First-principles data

| Compound | Space group | Theory | Largest thermodynamic driving force for aqueous decomposition at pH 0 over the 1.23 to 1.8 V potential window, normalized per Ni atom [eV] |
|---|---|---|---|
| wolframite-type MoNiO₄ | - | derived from a Pourbaix diagram (r2SCAN+U, with tabulated energies of ions and oxides) | 0.85 |
| NiO₆Pa₂ | P4₂/mnm | derived from a Pourbaix diagram (r2SCAN+U, with tabulated energies of ions and oxides) | 1.93 |